Compound & Symmetry & Case & Theory & Remark & Result & experiment \\
\hline
Zr2Al2C3 & C2/m & - & r²SCAN & doubtful & a-axis lattice constant 10.99 Å & - \\
HfNbCGe & P-3m1 & - & r²SCAN & - & a-axis lattice constant 3.268 Å; unit-cell edge length c 13.01 Å; D_calc 9.825 g/cm3; nearest-neighbor distance averaged over all atoms 2.367 Å; distance from germanium to the closest atom in its first coordination shell 2.748 Å; maximum distance from Ge to its first-shell neighbors 2.820 Å & - \\
intermetallic Ti2FeCo2 & Immm & uniaxial strain ε = -1% along [001] & GGA-PBEsol & - & a-axis lattice constant 3.897 Å; b-axis lattice constant 4.682 Å; unit-cell edge length c 6.952 Å; D_calc 7.055 g/cm3; nearest-neighbor distance averaged over all atoms 2.310 Å; distance from iron to the closest atom in its first coordination shell 2.306 Å & - \\
SnPbCd2Br4I4 & P-1 & - & r2SCAN+rVV10 & - & a-axis lattice constant 7.858 Å; b-axis lattice constant 7.974 Å; unit-cell edge length c 8.534 Å; D_calc 5.386 g/cm3; nearest-neighbor distance averaged over all atoms 2.915 Å; distance from tin to the closest atom in its first coordination shell 2.991 Å & - \\
barium palladium silicide BaPdSi & P213 & - & r²SCAN & - & a-axis lattice constant 6.703 Å; D_calc 5.995 g/cm3; nearest-neighbor distance averaged over all atoms 2.642 Å & a = 6.666 Å (powder X-ray diffraction) \\
intermetallic V2CrMo3Mn6 & I4mm & under 1.5 GPa pressure & r²SCAN & - & a-axis lattice constant 4.054 Å; unit-cell edge length c 17.84 Å; D_calc 8.736 g/cm3; nearest-neighbor distance averaged over all atoms 2.466 Å; distance from manganese to the closest atom in its first coordination shell 2.424 Å; maximum distance from Mn to its first-shell neighbors 2.867 Å & - \\
Te3As4 & R-3m & uniaxial strain ε = -3% along [0001] & r2SCAN+D3(BJ) & - & a-axis lattice constant 3.990 Å; unit-cell edge length c 77.09 Å; D_calc 6.397 g/cm3; nearest-neighbor distance averaged over all atoms 2.768 Å; distance from arsenic to the closest atom in its first coordination shell 2.600 Å; maximum distance from As to its first-shell neighbors 2.958 Å & - \\
indium aluminum phosphide InAl6P7 & R3m & uniaxial strain ε = -2% along [11-20] & HSE & - & a-axis lattice constant 3.909 Å; unit-cell edge length c 67.36 Å; D_calc 2.796 g/cm3; nearest-neighbor distance averaged over all atoms 2.373 Å; distance from aluminum to the closest atom in its first coordination shell 2.350 Å; maximum distance from Al to its first-shell neighbors 2.385 Å & - \\
manganese germanide Mn2Ge & P-62m & - & GGA-PBEsol & - & a-axis lattice constant 6.435 Å; unit-cell edge length c 3.327 Å; D_calc 7.619 g/cm3; nearest-neighbor distance averaged over all atoms 2.445 Å & - \\
wurtzite-stannite Cu2CdGeS4 & Pmn21 & +0.5% biaxial strain in the (010) plane & HSE & - & a-axis lattice constant 7.775 Å; b-axis lattice constant 6.549 Å; unit-cell edge length c 6.348 Å; D_calc 4.525 g/cm3; nearest-neighbor distance averaged over all atoms 2.293 Å; distance from sulfur to the closest atom in its first coordination shell 2.231 Å & Cu2CdGeS4 (Pmn21): a = 7.692, b = 6.555, c = 6.299 Å (diffraction, on the paper's own axes); unstrained Cu2CdGeS4 (orthorhombic, Pmn21): density = 4.6 g/cm³ (from X-ray cell) \\
rubidium praseodymium sulfide RbPrS2 & R-3m & +1.5% biaxial strain parallel to (0001) & GGA-PBEsol & - & a-axis lattice constant 4.211 Å & unstrained RbPrS2 (α-NaFeO2 type, R-3m): a = 4.222, c = 22.87 Å (X-ray diffraction) \\
cobalt gallium carbide Co3GaC & Pm-3m & - & r²SCAN & - & a-axis lattice constant 3.695 Å; D_calc 8.509 g/cm3; nearest-neighbor distance averaged over all atoms 2.001 Å & - \\
barium zirconium oxide BaZrO3 & I4/mcm & - & GGA-PBEsol & - & a-axis lattice constant 5.899 Å; unit-cell edge length c 8.384 Å; D_calc 6.295 g/cm3; nearest-neighbor distance averaged over all atoms 2.240 Å; minimum nearest-neighbour distance for Zr 2.096 Å & BaZrO3 (perovskite type, Pm-3m): density = 6.232 g/cm³ (X-ray cell volume) \\
intermetallic Ba3Sr5Mg & Imm2 & - & r²SCAN & - & a-axis lattice constant 5.058 Å; b-axis lattice constant 13.79 Å; unit-cell edge length c 13.86 Å; D_calc 3.003 g/cm3; nearest-neighbor distance averaged over all atoms 4.003 Å; distance from magnesium to the closest atom in its first coordination shell 3.915 Å & - \\
C12H12S4 & P21/c & - & r2SCAN+D3(BJ) & - & a-axis lattice constant 6.277 Å; b-axis lattice constant 14.01 Å; unit-cell edge length c 12.79 Å; D_calc 1.684 g/cm3; nearest-neighbor distance averaged over all atoms 1.238 Å; β angle of the conventional unit cell 94.25 deg & - \\
aluminum gallium telluride AlGaTe2 & Cm & -3% biaxial strain parallel to (001) & HSE06+D3 & - & a-axis lattice constant 6.872 Å; b-axis lattice constant 11.90 Å; unit-cell edge length c 9.078 Å; D_calc 4.880 g/cm3; nearest-neighbor distance averaged over all atoms 2.549 Å; distance from gallium to the closest atom in its first coordination shell 2.479 Å & - \\
iron titanium sulfide FeTi2S4 & Fd-3m & - & GGA-PBEsol & - & a-axis lattice constant 9.862 Å; D_calc 3.876 g/cm3; nearest-neighbor distance averaged over all atoms 2.258 Å; distance from iron to the closest atom in its first coordination shell 2.187 Å; maximum distance from Fe to its first-shell neighbors 2.188 Å & FeTi2S4 (heideite, C2/m): density = 3.95 g/cm³ \\
C2H8N2 & P21/c & - & HSE06+D3 & - & a-axis lattice constant 5.002 Å; b-axis lattice constant 5.110 Å; unit-cell edge length c 7.078 Å; D_calc 1.182 g/cm3; nearest-neighbor distance averaged over all atoms 1.056 Å; β angle of the conventional unit cell 111.1 deg & a = 5.065, b = 7.181, c = 5.508 Å (224 K, X-ray diffraction, on the paper's own axes) \\
intermetallic Y5Cu4Ga & P4/mmm & under 2 GPa pressure & r²SCAN & - & a-axis lattice constant 3.453 Å; unit-cell edge length c 17.32 Å; D_calc 6.179 g/cm3; nearest-neighbor distance averaged over all atoms 2.984 Å; distance from yttrium to the closest atom in its first coordination shell 2.972 Å; maximum distance from Y to its first-shell neighbors 3.650 Å & - \\
yttrium copper silver selenide Y2CuAgSe4 & Pm & +2.4% biaxial strain parallel to (001) & r²SCAN & - & a-axis lattice constant 6.758 Å; b-axis lattice constant 4.249 Å; unit-cell edge length c 7.067 Å; D_calc 5.442 g/cm3; nearest-neighbor distance averaged over all atoms 2.601 Å; distance from silver to the closest atom in its first coordination shell 2.600 Å & - \\
scandium hafnium nitride Sc3Hf2N4 & R-3m & uniaxial strain ε = +0.5% along [0001] & r²SCAN & - & a-axis lattice constant 3.196 Å; unit-cell edge length c 39.57 Å; D_calc 7.799 g/cm3; nearest-neighbor distance averaged over all atoms 2.242 Å; distance from scandium to the closest atom in its first coordination shell 2.225 Å; maximum distance from Sc to its first-shell neighbors 2.263 Å & - \\
Cu2In2Te3S & C2 & uniaxial strain ε = +2.4% along [001] & HSE & - & a-axis lattice constant 13.53 Å; b-axis lattice constant 6.020 Å; unit-cell edge length c 6.219 Å; D_calc 5.678 g/cm3; nearest-neighbor distance averaged over all atoms 2.493 Å; distance from indium to the closest atom in its first coordination shell 2.537 Å & - \\
lead erbium niobium oxide Pb2ErNbO6 & Fm-3m & - & GGA-PBEsol & - & a-axis lattice constant 8.301 Å; D_calc 8.947 g/cm3; nearest-neighbor distance averaged over all atoms 2.186 Å & - \\
AsS & C2/c & under 6 GPa pressure & HSE06+D3 & - & a-axis lattice constant 9.304 Å; b-axis lattice constant 8.401 Å; unit-cell edge length c 8.498 Å; D_calc 4.404 g/cm3; nearest-neighbor distance averaged over all atoms 2.215 Å; distance from sulfur to the closest atom in its first coordination shell 2.209 Å & AsS (C2/c): a = 9.956, b = 9.308, c = 8.869 Å (single crystal, 298 K, single-crystal X-ray diffraction, on the paper's own axes); AsS (realgar, P21/c) at ambient pressure: density = 3.591 g/cm³ (298 K, X-ray) \\
Mo2SSe3 & P21/m & - & HSE06+D3 & - & a-axis lattice constant 5.589 Å; b-axis lattice constant 3.230 Å; unit-cell edge length c 12.98 Å; D_calc 6.531 g/cm3; nearest-neighbor distance averaged over all atoms 2.443 Å; β angle of the conventional unit cell 90.45 deg & - \\
tungsten phosphide WP & I41md & - & r²SCAN & - & a-axis lattice constant 3.220 Å; unit-cell edge length c 11.17 Å; D_calc 12.32 g/cm3; nearest-neighbor distance averaged over all atoms 2.456 Å & WP (MnP-type, Pnma): density = 12.3 g/cm³ \\
C10H7N3 & P-1 & +2.4% biaxial strain parallel to (010) & r2SCAN+D3(BJ) & - & a-axis lattice constant 6.800 Å; b-axis lattice constant 6.765 Å; unit-cell edge length c 9.597 Å; D_calc 1.355 g/cm3; nearest-neighbor distance averaged over all atoms 1.149 Å; distance from hydrogen to the closest atom in its first coordination shell 1.013 Å & - \\
intermetallic TaCo4Al3 & I4/mmm & - & GGA-PBEsol & - & a-axis lattice constant 4.085 Å; unit-cell edge length c 11.55 Å; D_calc 8.574 g/cm3; nearest-neighbor distance averaged over all atoms 2.483 Å & - \\
In3BP4 & Imm2 & +2.4% biaxial strain parallel to (001) & r²SCAN & - & a-axis lattice constant 3.917 Å; b-axis lattice constant 12.24 Å; unit-cell edge length c 7.830 Å; D_calc 4.240 g/cm3; nearest-neighbor distance averaged over all atoms 2.306 Å; distance from phosphorus to the closest atom in its first coordination shell 1.786 Å & - \\
intermetallic Cs2AuBi & Cmcm & - & HSE & - & a-axis lattice constant 11.95 Å; b-axis lattice constant 8.109 Å; unit-cell edge length c 7.496 Å; D_calc 6.145 g/cm3; nearest-neighbor distance averaged over all atoms 3.237 Å; distance from bismuth to the closest atom in its first coordination shell 2.747 Å & - \\
Sn3Si2C3 & Fmm2 & - & GGA-PBEsol & doubtful & a-axis lattice constant 6.474 Å; unit-cell edge length c 11.16 Å & - \\
GaAl3SbAs3 & P3m1 & +1.2% biaxial strain parallel to (0001) & HSE & - & a-axis lattice constant 4.138 Å; unit-cell edge length c 13.43 Å; D_calc 4.147 g/cm3; nearest-neighbor distance averaged over all atoms 2.493 Å; distance from arsenic to the closest atom in its first coordination shell 2.468 Å; maximum distance from As to its first-shell neighbors 2.516 Å & - \\